crystal; space group; system; method; remark; result; lab value
YTaO4 (yttrium tantalate); P-4m2, no. 115; -; r2SCAN+D3(BJ); doubtful; hole effective mass m_h* harmonically averaged over directions 1.373 m_0; -
Nb3Mo3CN5; P3m1, no. 156; -; MACE-MPA-0 (machine-learned potential); doubtful: it relaxed to a cell whose proportions differ from the given one's by over 8%; V/N 10.8 Å3/atom; -
alpha-tin selenide; Pnma, no. 62; -; DFT (PBE); -; calculated E_gap 0.54 eV; band gap 0.9 eV (Pnma, indirect)
MgCdTe2; R3m; +1.5% biaxial strain in the (0001) plane, other dimensions held; DFT (PBEsol); doubtful; "orientationally averaged electronic relative permittivity ε_r,∞ 7.102; zero-frequency electronic refractive index (directional average) 2.665"; -
SiO2 (silica); I4/mmm, no. 139; -; HSE06@PBE; -; calculated minimum vertical band gap 7.172 eV; SiO2 (P42/mnm): optical gap 8.75 eV (single crystal, 290 K, optical absorption threshold)
spinel CoNi2S4; -; at 4 GPa; r2SCAN meta-GGA; -; V/N 14.1 Å3/atom; -
InPbS; R-3m, no. 166; -; rev-vdW-DF2; -; "crystallographic density D_x 6.728 g/cm3; ⟨d_NN⟩ 2.696 angstrom; unit-cell parameter a 3.763 angstrom; c 42.76 angstrom; average S-site bond length (3 nearest neighbors) 2.525 angstrom"; -
rhombohedral Al4C3; R-3m; -1.5% biaxial strain in the (0001) plane; WC; -; calculated minimum vertical band gap 1.954 eV; -
rock-salt TiN; Fm-3m; -0.75% uniaxial strain along [110]; PET-OMAD-S (machine-learned potential); -; "strain energy 0.626 meV/atom; σ_uniaxial (tensile > 0) -2.876 GPa"; -
Pb2LaNbO6; C2/m, no. 12; +1% biaxial strain in the (010) plane, other dimensions held; DFT (PBE); -; "⟨d_NN⟩ 2.150 angstrom; minimum first-shell distance around Pb 2.474 angstrom; maximum distance from Pb to its first-shell neighbors 2.571 angstrom"; -
VNbCN; R3m, no. 160; -; DFT-LDA; -; ΔE_f -1.11 eV atom⁻¹; -
Ge13Si; R3m, no. 160; -3% biaxial strain in the (10-10) plane; SevenNet-l3i5 (machine-learned potential); -; V/N 22.7 Å3/atom; -
NiZn2O3; Cm, no. 8; -; SevenNet-l3i5 (machine-learned potential); not the ground state; B_0 107 GPa; -
inverse spinel Mg2SnO4; Imma; +4.5% shear strain between [010] and [001]; LAK; -; calculated E_gap 3.32 eV; -
wurtzite indium nitride; P6_3mc, no. 186; -0.75% biaxial strain in the (0001) plane; DFT (PBE); -; "strain energy 1.299 meV/atom; mean in-plane stress (negative in compression) -1.793 GPa"; -
NiAs-type AuSn; -; +3% biaxial strain in the (10-10) plane, other dimensions held; r2SCAN meta-GGA; -; "density of states within about 0.2 eV of the Fermi energy 0.328 states/eV per atom; average Fermi velocity 11.59 10⁵ m/s; mean in-plane stress (negative in compression) 4.699 GPa"; -
GeSc2Se2Te2; I-4m2, no. 119; -; r2SCAN meta-GGA; -; calculated E_gap 0.62 eV; -
Mg5S2Se2Te; I4mm; -; DFT (PBEsol); -; hole effective mass m_h* harmonically averaged over directions 0.458 m_0; -
zinc-blende SiGe; F-43m; -; optB88-vdW; -; V/N 22.2 Å3/atom; -
Pt8Ge3Si5; Pm, no. 6; +2% uniaxial strain along [100]; r2SCAN meta-GGA; -; V/N 15.7 Å3/atom; -
WTiMo2Te8; Pm; -; rev-vdW-DF2; -; density of states within about 0.4 eV of the Fermi energy 0.506 states/eV per atom; -
InGa5As6; P3m1, no. 156; -3% uniaxial strain along [0001], other dimensions held; r2SCAN meta-GGA; without LO-TO splitting; highest phonon wavenumber at q = 0 (without LO–TO splitting) 292 cm-1; -
BaSi (barium monosilicide); Cmcm, no. 63; -3% biaxial strain in the (001) plane; DFT (PBE); doubtful; "density of states within about 0.2 eV of the Fermi energy 0.225 states/eV per atom; average Fermi velocity 2.752 10⁵ m/s"; -
beta-silicon nitride; -; -; HSEsol; -; calculated minimum vertical band gap 5.908 eV; Si3N4 (γ, spinel, Fd-3m): band gap 5.05 eV (direct)
Ti3Nb2N5; R-3m, no. 166; -3.6% biaxial strain in the (10-10) plane; DFT (PBE); -; "density of states within about 0.2 eV of the Fermi energy 0.416 states/eV per atom; strain energy 47.64 meV/atom; mean in-plane stress (negative in compression) -21.25 GPa"; -
MnS (manganese sulfide); R-3m, no. 166; +0.8% uniaxial strain along [0001]; DFT (PBE); -; "largest atomic spin magnetic moment 4.043 μB; strain energy 0.240 meV/atom; σ_uniaxial (tensile > 0) 0.771 GPa"; unstrained MnS (α, Fm-3m): ordered moment 5 μB (for Mn, low temperature, neutron diffraction)
TaSnSi8C10; R3m; -; DFT (PBEsol); -; V/N 11.2 Å3/atom; -
W4Se7S; Cm, no. 8; -3% biaxial strain in the (001) plane; GFN1-xTB (tight binding); -; electron effective mass 0.50 m_0; -
Sr3CoSb2O9; Immm, no. 71; -; PBE+U; -; largest atomic spin magnetic moment 2.680 μB; -
Rb2TaNbO6; Fm-3m, no. 225; -; DFT (PBEsol); -; B_0 194 GPa; -
MgY2NiLi; Cmmm; -; PET-OMat-S (machine-learned potential); without LO-TO splitting; highest phonon wavenumber at q = 0 (without LO–TO splitting) 377 cm-1; -
Mg4As2O9; P-3c1, no. 165; P-3c1 order with 50% unlike pairs; optB86b-vdW; doubtful: it includes the strain energy of another functional's geometry; ΔE_f -2.29 eV atom⁻¹; -